compound	symmetry	case	theory	result	experiment
CuSbTe₂ (copper antimony ditelluride)	Amm2	-	r2SCAN meta-GGA	DOS near EF (about ±0.2 eV) 0.414 states/eV per atom; ⟨vF⟩ 6.779 10⁵ m/s	-
GeSiC₂	R3m	under 4.5 GPa pressure	r2SCAN+rVV10	DOS near EF (about ±0.2 eV) 0.165 states/eV per atom	-
A15 Zr₃Au	-	(110) biaxial strain, ε = -3%	r2SCAN meta-GGA	DOS near EF (about ±0.2 eV) 0.936 states/eV per atom; E_strained − E_unstrained 24.93 meV/atom; average in-plane normal stress (+ tensile, − compressive) -6.876 GPa	-
CuAgIrBr6	R3	+2.4% biaxial strain in the (0001) plane	DFT-LDA	DOS near EF (about ±0.2 eV) 1.043 states/eV per atom	-
LaRhNiSnSb	P4/nmm	-1% biaxial strain in the (100) plane	r2SCAN meta-GGA	DOS near EF (about ±0.2 eV) 0.614 states/eV per atom; E_strained − E_unstrained 2.787 meV/atom; average in-plane normal stress (+ tensile, − compressive) -2.128 GPa	-
In₅As₄Sb	R3̄m	-	DFT-LDA	DOS near EF (about ±0.2 eV) 0.564 states/eV per atom	-
Ni₅Co₂Sn	I4/mmm	-	PBEsol+SOC	DOS near EF (about ±0.2 eV) 1.036 states/eV per atom; largest local magnetic moment (spin contribution) 1.698 μB; maximum absolute m_orb over all atomic sites 0.086 μB	-
NbSiC₂	R3m	-	HSE06 hybrid DFT	DOS near EF (about ±0.2 eV) 0.337 states/eV per atom; ⟨vF⟩ 4.230 10⁵ m/s	-
MnRh₅Co₂	I4/mmm	-	DFT (PBEsol)	DOS near EF (about ±0.2 eV) 1.415 states/eV per atom; spin polarization ratio near the Fermi energy 7.04 %; Hill-averaged shear modulus GH 143.6 GPa; Young's modulus E in the Hill approximation 359.9 GPa; single-crystal elastic constant C11 379.4 GPa; single-crystal elastic constant C12 180.0 GPa	-
La₂Pd₂Au₃	C2/m	+1.5% (010) biaxial strain, out-of-plane dimension fixed	r2SCAN meta-GGA	DOS near EF (about ±0.2 eV) 0.421 states/eV per atom; E_strained − E_unstrained 6.053 meV/atom; average in-plane normal stress (+ tensile, − compressive) 2.896 GPa	-
Pd3Ag2Pb	Cmmm	-	r2SCAN meta-GGA	DOS near EF (about ±0.2 eV) 0.262 states/eV per atom	-
HfRu6Sn	P4/mmm	-	vdW-DF2	DOS near EF (about ±0.2 eV) 1.356 states/eV per atom	-
TlInSe	C2/m	(001) biaxial strain, ε = +1.5%	TM	DOS near EF (about ±0.2 eV) 0.200 states/eV per atom	-
AuSn	P4/mmm	-	r2SCAN meta-GGA	DOS near EF (about ±0.2 eV) 0.425 states/eV per atom; ⟨vF⟩ 12.28 10⁵ m/s; single-crystal elastic constant C11 84.05 GPa; single-crystal elastic constant C12 81.56 GPa; single-crystal elastic constant C13 82.65 GPa; single-crystal elastic constant C33 89.43 GPa	-
Ta₂Al₃Ti₂	R3̄m	-	DFT (PBEsol)	DOS near EF (about ±0.2 eV) 0.862 states/eV per atom	-
Ti2ZrCo3	P4/mmm	-	N12	DOS near EF (about ±0.2 eV) 0.936 states/eV per atom	-
B20 manganese monogermanide	-	+3% axial strain along [001] at fixed cross-section	DFT (PBEsol)	DOS near EF (about ±0.2 eV) 0.589 states/eV per atom; spin polarization ratio near the Fermi energy 2.60 %; largest local magnetic moment (spin contribution) 2.079 μB; E_strained − E_unstrained 8.875 meV/atom; uniaxial stress σ (positive in tension) 7.489 GPa	unstrained MnGe (B20 cubic, P213): ordered moment = 1.83 μB (for Mn, 10 K, neutron powder diffraction)
Mo2PtS6	P-3m1	on the lattice of Zr2PtS6	rev-vdW-DF2	DOS near EF (about ±0.2 eV) 0.548 states/eV per atom	-
Tl₂SbBi	P4̄m2	-	rSCAN	DOS near EF (about ±0.2 eV) 0.154 states/eV per atom; ⟨vF⟩ 5.126 10⁵ m/s	-
Na₂TaBr₆	Fm3̄m	-	LAK	DOS near EF (about ±0.2 eV) 0.894 states/eV per atom	-
Ta₃Pd	Cmmm	-	MN12-L	DOS near EF (about ±0.2 eV) 0.925 states/eV per atom; ⟨vF⟩ 4.101 10⁵ m/s	-
LuRhIn5	P4/mmm	on the lattice of ScRhIn5	MS1	DOS near EF (about ±0.2 eV) 0.288 states/eV per atom	-
Y₃RuGa₃Ge₂	P6̄2m	-	r2SCAN+SOC	DOS near EF (about ±0.2 eV) 0.281 states/eV per atom	-
h-ditungsten trinitride	-	under 3 GPa pressure	DFT-LDA	DOS near EF (about ±0.2 eV) 0.419 states/eV per atom	-
RuPt₄NiSi₄	Amm2	lattice parameters set to RuPt₄NiGe₄ values	HSE12s	DOS near EF (about ±0.2 eV) 0.314 states/eV per atom	-
Nb₆C	P3̄1m	-	HSE06 hybrid DFT	DOS near EF (about ±0.2 eV) 0.681 states/eV per atom	-
TiMoIr₄Ag₂	P4̄m2	-	HSE06 hybrid DFT	DOS near EF (about ±0.2 eV) 0.390 states/eV per atom	-
Ti₃SeTe₅	P3m1	sheared by +1.5% between the [11̄00] and [112̄0] axes	r2SCAN+D3(BJ)	DOS near EF (about ±0.2 eV) 0.404 states/eV per atom; E_strained − E_unstrained 0.566 meV/atom; shear stress σs 0.489 GPa	-
Mo₄IrRhCu₂	P4/mmm	-	DFT (PBEsol)	DOS near EF (about ±0.2 eV) 1.135 states/eV per atom	-
ZrAg₅	P4/mmm	-	DFT-LDA	DOS near EF (about ±0.2 eV) 0.429 states/eV per atom	-
FeV₂TeS₅	Cm	-	vdW-DF	DOS near EF (about ±0.2 eV) 0.590 states/eV per atom; spin polarization ratio near the Fermi energy -65.12 %; largest local magnetic moment (spin contribution) 2.377 μB	-
Li2SnSTe2	P3m1	-	r2SCAN-L	DOS near EF (about ±0.2 eV) 0.443 states/eV per atom	-